{"formula": "trigonal TaTi2O6", "sg": "P-31m", "case": "P-31m order with 67% unlike pairs", "xc": "DFT-PBEsol", "computed band gap [eV]": 0.00}
{"formula": "trigonal TaNbVN3", "sg": "P3m1", "case": "+1% biaxial strain in the (0001) plane", "xc": "DFT-HSE06", "density of electronic states g(E) within roughly 0.2 eV on either side of the Fermi level [states/eV per atom]": 0.030}
{"formula": "BaPbTiSe4", "sg": "P21/m", "xc": "LAK", "remark": "doubtful: it includes the strain energy of another functional's geometry", "E_f [eV atom⁻¹]": -1.38}
{"formula": "tetragonal Fe4IrAl5", "sg": "P4/mmm", "xc": "PET-OMat-S (machine-learned potential)", "C44 [GPa]": 128.1, "ν_VRH": 0.274, "longitudinal sound velocity vl (polycrystalline) [km/s]": 6.380, "vt (polycrystal) [km/s]": 3.562, "Debye temperature (elastic) [K]": 512.1}
{"formula": "tetragonal vanadyl phosphate (VPO5)", "sg": "P4/nmm", "case": "started as P4/n", "xc": "DFT-HSE06", "remark": "doubtful: it relaxed to a cell whose proportions differ from the given one's by over 8%", "volume per atom [A^3/atom]": 12.6, "lab value": "VPO5 (Pnma): volume 11.87 Å³/atom (diffraction)"}
{"formula": "orthorhombic K2PdSe2", "sg": "Cmc21", "xc": "revTPSS", "remark": "doubtful: it includes the strain energy of another functional's geometry", "E_f [eV atom⁻¹]": -0.88}
{"formula": "C20H20AsF6O4S12", "sg": "P-1", "case": "at 1 GPa", "xc": "r²SCAN+D3(BJ)", "remark": "without LO-TO splitting", "top zone-centre optical mode [cm^-1]": 3172}
{"formula": "tetragonal lithium potassium tungstate (KLiWO4)", "sg": "I-4", "xc": "DFT-PBEsol", "volume per atom [A^3/atom]": 19.1}
{"formula": "orthorhombic In2Ga3As2Bi3", "sg": "Imm2", "case": "+1.5% biaxial strain in the (001) plane, other dimensions held", "xc": "SevenNet-0 (machine-learned potential)", "energy relative to the unstrained structure [meV per atom]": 3.306, "mean in-plane stress σ∥ (positive = tensile) [GPa]": 1.079}
{"formula": "tetragonal CrTiNbN3", "sg": "I4mm", "xc": "DFT-HSE06", "remark": "not the ground state", "total magnetic moment per atom [μ_B/atom]": 0.44}
{"formula": "tetragonal CrRh2Ni9", "sg": "P4/mmm", "xc": "MACE-MPA-0 (machine-learned potential)", "bulk modulus B0 [GPa]": 211}
{"formula": "tetragonal Fe2Ru9Cu", "sg": "P4/mmm", "xc": "PET-OMat-S (machine-learned potential)", "volume per atom [A^3/atom]": 13.2}
{"formula": "tetragonal MnFeZrGe2", "sg": "I-4m2", "case": "at 1.5 GPa", "xc": "DFT (LDA)", "density of electronic states g(E) within roughly 0.2 eV on either side of the Fermi level [states/eV per atom]": 0.699, "spin polarization around the Fermi energy [%]": -33.43, "largest atomic spin magnetic moment [μB]": 2.145}
{"formula": "HfSiC2", "sg": "P63mc", "xc": "DFT (LDA)", "directionally averaged hole effective mass (harmonic mean) [m_0]": 0.395}
{"formula": "tetragonal SrMgAg5", "sg": "I-4m2", "case": "+1% biaxial strain in the (001) plane", "xc": "LDA (VWN)", "density of electronic states g(E) within roughly 0.2 eV on either side of the Fermi level [states/eV per atom]": 0.381}
{"formula": "V6O", "sg": "P-31m", "case": "on the lattice of Fe6O", "xc": "DFT-PBEsol", "density of electronic states g(E) within roughly 0.2 eV on either side of the Fermi level [states/eV per atom]": 1.234}